triclinic C5H3ClN2O2 (space group P1) / HSE06+BSE / binding energy of the lowest direct exciton: 3.157 eV / energy of the lowest bright exciton: 2.607 eV
Ca2SnO4 (space group Pbam), +1.5% biaxial strain in the (001) plane / r²SCAN / calculated smallest direct gap: 3.414 eV [experimental value: unstrained Ca2SnO4 (Pbam): band gap = 5.05 eV]
monoclinic AgZnGaSe3 (silver zinc gallium selenide) (space group Cm), +0.5% uniaxial strain along [010] / r²SCAN / volume: 24.2 Å³ per atom
monoclinic Rh2Pt5 intermetallic (space group C2/m) / LDA (VWN) / density of states within about 0.2 eV of the Fermi level: 1.862 states/eV per atom
NiAs-type VS (space group P63/mmc), at 10 GPa / r²SCAN / lattice constant a: 3.109 Å / lattice constant c: 6.004 Å / density: 5.484 g/cm³ / mean distance to the nearest neighbour: 2.340 Å / shortest distance from S to its first shell of neighbours: 2.340 Å / longest distance from S to its first shell of neighbours: 2.340 Å [experimental value: VS (NiAs type, P63/mmc) at ambient pressure: a = 3.33, c = 5.82 Å; VS (hexagonal, P63/mmc) at ambient pressure: density = 4.89 g/cm³ (theoretical density)]
beta-SnS (space group Cmcm) / PET-OMAD-S (machine-learned potential) / volume: 23.0 Å³ per atom [experimental value: SnS (Pnma): volume = 24.31 Å³/atom (diffraction)]
YIn2AlN4 (space group P4/mmm) / SevenNet-l3i5 (machine-learned potential) / shear modulus (Hill average): 91.47 GPa / Young's modulus (Hill average): 234.9 GPa / elastic constant C11: 288.9 GPa / elastic constant C12: 127.1 GPa / elastic constant C13: 126.9 GPa / elastic constant C33: 291.1 GPa
monoclinic Sc2CoCGe (space group C2/m) / r2SCAN+rVV10 (remark: doubtful: it includes the strain energy of another functional's geometry) / formation energy: -0.51 eV per atom
SnMgSSe, two-dimensional (2D) nanosheet, +2.25% biaxial strain in its plane / r²SCAN / mean electron effective mass: 0.23 electron masses
cubic CrCu2Pd intermetallic (space group Fm-3m) / LDA (VWN) (remark: not the ground state) / calculated band gap: 0.00 eV
Mo2O2ICl7 (space group P1), +1.5% biaxial strain in the (100) plane, other dimensions held / r2SCAN+rVV10 / mean electron effective mass: 1.57 electron masses
cubic MgCoIrSn intermetallic (space group F-43m) / HSE06 / net magnetic moment: 0.37 μB per atom
monoclinic Ta3Zr2Fe2 intermetallic (space group C2/m), -2.4% biaxial strain in the (001) plane / PBEsol / volume: 16.7 Å³ per atom
monoclinic ordered CaTe0.8Se0.2 (space group C2/m) / HSE06 / calculated band gap: 2.36 eV
cubic Cu4Al intermetallic (space group P2_13), +2% biaxial strain in the (001) plane / EAM (force field) / energy relative to the unstrained cell: 4.751 meV/atom / mean in-plane stress, positive in tension: 2.704 GPa
monoclinic ZrTiPd2Si4 (zirconium titanium palladium silicide) (space group Pm), +1.5% biaxial strain in the (001) plane / r²SCAN / calculated band gap: 0.00 eV
orthorhombic Li4FeAs2 (lithium iron arsenide) (space group Immm) / HISS / calculated band gap: 0.00 eV
monoclinic NbCl4 (niobium chloride) (space group C2/m) / PBEsol+DMFT / calculated band gap: 0.67 eV
triclinic C14H18Br2N2Pd (space group P-1) / r2SCAN+D3(BJ) / longest distance from C to its first shell of neighbours: 1.490 Å
FeCo2Pt (space group P4/mmm) / MACE-MPA-0 (machine-learned potential) / bulk modulus: 202 GPa
cubic MoNi7 intermetallic (space group Fm-3m), -4.5% biaxial strain in the (001) plane / r²SCAN / net magnetic moment: 0.27 μB per atom
RhPtNiGa (space group F-43m) / PBEsol / orbital moment of the most magnetic element: 0.044 μB
wurtzite MnTe (space group P6_3mc), +2% biaxial strain in the (10-10) plane / LDA (remark: not the ground state) / density of states within about 0.2 eV of the Fermi level: 0.767 states/eV per atom / mean Fermi velocity: 1.292 10⁵ m/s / spin polarisation near the Fermi level: -73.52 % / largest spin moment on one atom: 4.193 μB [experimental value: unstrained MnTe (NiAs type, P63/mmc): ordered moment = 5 μB (for Mn)]
rhombohedral Li4HgP2 (lithium mercury phosphide) (space group R-3m) / PBEsol / calculated band gap: 0.46 eV